Computed values

| Crystal | Symmetry | Case | Functional | Remark | Result | lab value |
|---|---|---|---|---|---|---|
| TiSn2S3Se3 | R3 | - | HSE06+D3 | - | calculated minimum direct band gap 1.277 eV | - |
| CdHgZn2S4 | Pm | in the CdHgZn2Se4 lattice | GW (G₀W₀@PBEsol) | - | calculated minimum direct band gap 1.292 eV | - |
| cristobalite-type germanium(IV) oxide | P4_12_12 | -1.6% uniaxial strain parallel to [110] | r2SCAN meta-GGA | - | calculated minimum direct band gap 4.203 eV | unstrained GeO2 (rutile, P42/mnm): band gap 4.68 eV (10 K, optical absorption) |
| Be2Zn5S7 | R3m | +2% biaxial strain parallel to (0001) | PBEsol+D4 | - | calculated minimum direct band gap 2.566 eV | - |
| Au4AlGa3O8 | P1 | - | HSE06 hybrid DFT | - | calculated minimum direct band gap 1.047 eV | - |
| ZnWN2 | P6_3/mmc | - | DSH+SOC | - | calculated minimum direct band gap 2.269 eV | - |
| C22H14N2 | P2_1/c | - | HISS | - | calculated minimum direct band gap 3.017 eV | - |
| Rb2TeSeS4 | P1 | - | r2SCAN meta-GGA | - | calculated minimum direct band gap 1.433 eV | - |
| In5GaSe6 | Cm | +2% (001) biaxial strain, out-of-plane dimension fixed | N12-SX | - | calculated minimum direct band gap 0.984 eV | - |
| CaAu2GeS2Se2 | C2 | +1.2% biaxial strain parallel to (100) | PBE0 | - | calculated minimum direct band gap 2.753 eV | - |
| Zr2Pt2GaBi | I-42d | - | DD-r2SCANH+SOC | - | calculated minimum direct band gap 1.180 eV | - |
| Na2Mg2AsP | P-4m2 | in the Na2Cd2AsP lattice | TPSS | - | calculated minimum direct band gap 1.179 eV | - |
| Ca2MgSi2Se7 | P-42_1m | - | DD-PBE0 | - | calculated minimum direct band gap 3.516 eV; median of the optical transition energies 6.975 eV | - |
| NaGaCl3Br | Cm | -3.6% [010] uniaxial strain, lateral dimensions fixed | GW (G₀W₀@HSE06) | - | calculated minimum direct band gap 7.206 eV | - |
| Ba2Au2HfS5 | C2/m | - | HSE06 hybrid DFT | - | calculated minimum direct band gap 0.876 eV | - |
| InAl3P2As2 | Cmm2 | on the lattice of GaAl3P2As2 | HSE06 hybrid DFT | - | calculated minimum direct band gap 1.929 eV | - |
| Hf4TiS5Se5 | P3m1 | +1% biaxial strain parallel to (0001) | vdW-DF2 | doubtful: the gap is so narrow that the bands may be crossed or inverted | calculated minimum direct band gap 0.063 eV | - |
| Al6N5As | R3 | +1% biaxial strain in the (0001) plane, other dimensions held | DD-RSH-CAM | - | calculated minimum direct band gap 3.337 eV | - |
| C44H34N2S6 | P-1 | - | SCC-DFTB+LJ (tight binding) | - | calculated minimum direct band gap 0.331 eV | - |
| mohite (dicopper tin trisulfide) | - | - | HSE06 hybrid DFT | - | calculated minimum direct band gap 0.562 eV | - |
| C4H4TlI3N2 | P-1 | +1.5% uniaxial strain along [010] | rVV10 | - | calculated minimum direct band gap 1.458 eV | - |
| KLuO2 | P6_3/mmc | under 10 GPa | HSE06 hybrid DFT | - | calculated minimum direct band gap 6.052 eV; VRH shear modulus G 71.41 GPa; VRH Young's modulus 181.4 GPa; C11 262.7 GPa; C12 88.66 GPa; C13 69.30 GPa | - |
| tetrabasic lead sulfate (Pb5SO8) | - | -2% biaxial strain parallel to (001) | GW (G₀W₀@PBE) | - | calculated minimum direct band gap 3.106 eV | - |
| LuAgS2 | I4_1md | under 3 GPa | DD-r2SCANH | - | calculated minimum direct band gap 3.629 eV | - |